Pt3CoGeSi3 in No. 6, -1.5% (001) biaxial strain
functional: WC
density of electronic states g(E) within roughly 0.2 eV on either side of the Fermi level: 0.292 states/eV per atom

TaRuIrCo in No. 47, P = 7.5 GPa
functional: PBE
density of electronic states g(E) within roughly 0.2 eV on either side of the Fermi level: 0.832 states/eV per atom
⟨vF⟩: 3.982 10⁵ m/s

fcc Sb
functional: vdW-DF-C09
density of electronic states g(E) within roughly 0.2 eV on either side of the Fermi level: 0.703 states/eV per atom
⟨vF⟩: 13.61 10⁵ m/s

PbSi9 in I-4m2
functional: PBEsol
remark: doubtful
density of electronic states g(E) within roughly 0.2 eV on either side of the Fermi level: 0.083 states/eV per atom

NbReS4 in No. 187, P = 2 GPa
functional: rev-vdW-DF2
density of electronic states g(E) within roughly 0.2 eV on either side of the Fermi level: 0.759 states/eV per atom

Ir
functional: AM05
density of electronic states g(E) within roughly 0.2 eV on either side of the Fermi level: 0.908 states/eV per atom
⟨vF⟩: 7.910 10⁵ m/s
Hill-averaged shear modulus GH: 250.6 GPa
Young's modulus (Voigt–Reuss–Hill average): 620.7 GPa
elastic constant C11: 660.1 GPa
elastic constant C12: 262.9 GPa
observed: shear modulus = 208 GPa (293 K), Young's modulus = 517 GPa, C11 = 580 GPa (fcc, 298 K), C12 = 242 GPa (single crystal, 300 K)

NbMo2S3Se3 in P3m1, +2.25% biaxial strain in the (0001) plane, other dimensions held
functional: PBE+D3(BJ)
density of electronic states g(E) within roughly 0.2 eV on either side of the Fermi level: 0.299 states/eV per atom

rock-salt CrN in Fm-3m
functional: PBE
remark: not the ground state
density of electronic states g(E) within roughly 0.2 eV on either side of the Fermi level: 1.159 states/eV per atom
⟨vF⟩: 2.149 10⁵ m/s
spin polarization ratio near the Fermi energy: 71.50 %
Hill-averaged shear modulus GH: 103.4 GPa
Young's modulus (Voigt–Reuss–Hill average): 264.4 GPa
elastic constant C11: 371.8 GPa
observed: Young's modulus = 400 GPa (B1-NaCl); CrN (Fm-3m): C11 = 540 GPa (film, X-ray diffraction strain analysis of a polycrystalline coating)

rock-salt LuS in No. 225
functional: RPBE
density of electronic states g(E) within roughly 0.2 eV on either side of the Fermi level: 0.439 states/eV per atom
⟨vF⟩: 8.773 10⁵ m/s

TiMo in No. 65
functional: LDA
density of electronic states g(E) within roughly 0.2 eV on either side of the Fermi level: 1.176 states/eV per atom
⟨vF⟩: 4.523 10⁵ m/s

MnFeNi6 in No. 123
functional: revPBE
density of electronic states g(E) within roughly 0.2 eV on either side of the Fermi level: 0.679 states/eV per atom
spin polarization ratio near the Fermi energy: -43.22 %
highest spin moment of any atom: 3.287 Bohr magnetons

NiAs2 in Fm-3m, +1.5% uniaxial strain along [110], other dimensions held
functional: PBEsol
density of electronic states g(E) within roughly 0.2 eV on either side of the Fermi level: 0.307 states/eV per atom
⟨vF⟩: 5.485 10⁵ m/s
ΔE vs. the undeformed cell: 1.837 meV/atom
applied uniaxial stress (σ > 0 for tension): 2.367 GPa

FeBiBr in No. 31, with the lattice vectors of FeBiI
functional: r2SCAN
density of electronic states g(E) within roughly 0.2 eV on either side of the Fermi level: 0.633 states/eV per atom
spin polarization ratio near the Fermi energy: -30.85 %
highest spin moment of any atom: 2.683 Bohr magnetons

PbCo2ZrO6 in No. 123
functional: PBEsol
density of electronic states g(E) within roughly 0.2 eV on either side of the Fermi level: 0.478 states/eV per atom

rutile NbO2 in No. 136
functional: r2SCAN
density of electronic states g(E) within roughly 0.2 eV on either side of the Fermi level: 0.472 states/eV per atom

CeN in Fm-3m
functional: TPSS
density of electronic states g(E) within roughly 0.2 eV on either side of the Fermi level: 1.200 states/eV per atom
⟨vF⟩: 2.334 10⁵ m/s

Zr2CN in R-3m
functional: PBE
density of electronic states g(E) within roughly 0.2 eV on either side of the Fermi level: 0.258 states/eV per atom
⟨vF⟩: 8.030 10⁵ m/s

Ti4MoC5 in R-3m, +1.5% uniaxial strain along [0001]
functional: SCAN
density of electronic states g(E) within roughly 0.2 eV on either side of the Fermi level: 0.212 states/eV per atom

full-Heusler Co2MnGa, uniaxial strain ε = -0.75% along [110]
functional: PBE
density of electronic states g(E) within roughly 0.2 eV on either side of the Fermi level: 0.584 states/eV per atom
⟨vF⟩: 1.931 10⁵ m/s
spin polarization ratio near the Fermi energy: 68.47 %
highest spin moment of any atom: 2.737 Bohr magnetons
ΔE vs. the undeformed cell: 0.442 meV/atom
applied uniaxial stress (σ > 0 for tension): -1.656 GPa
observed: unstrained Co2MnGa (L21, Fm-3m): ordered moment = 3 μB (for Mn)

NiCoIrAl3 in No. 99
functional: PBE
density of electronic states g(E) within roughly 0.2 eV on either side of the Fermi level: 0.372 states/eV per atom
spin polarization ratio near the Fermi energy: 24.62 %
highest spin moment of any atom: 0.551 Bohr magnetons

TiVSi4 in No. 22, (100) in-plane biaxial strain of -3.6%, no out-of-plane cell relaxation
functional: PBE
density of electronic states g(E) within roughly 0.2 eV on either side of the Fermi level: 0.283 states/eV per atom
ΔE vs. the undeformed cell: 50.36 meV/atom
average in-plane normal stress (+ tensile, − compressive): -18.11 GPa

Zr2NiAuIn in No. 65, [001]–[010] shear strain: +3.6%
functional: r2SCAN
density of electronic states g(E) within roughly 0.2 eV on either side of the Fermi level: 0.537 states/eV per atom

Mn4N in Pm-3m
functional: r2SCAN
density of electronic states g(E) within roughly 0.2 eV on either side of the Fermi level: 0.817 states/eV per atom
spin polarization ratio near the Fermi energy: 39.05 %
highest spin moment of any atom: 3.432 Bohr magnetons
observed: ordered moment = 3.8 μB (for Mn, 1a site)

Mn3Sn in No. 194, AFM, alternating (0001) planes
functional: PBE
density of electronic states g(E) within roughly 0.2 eV on either side of the Fermi level: 0.682 states/eV per atom
highest spin moment of any atom: 2.029 Bohr magnetons
energy difference ΔE with respect to the ferromagnetically initialised state: -36.99 meV per Mn atom
observed: Mn3Sn (P63/mmc): ordered moment = 3 μB (for Mn, by neutron diffraction)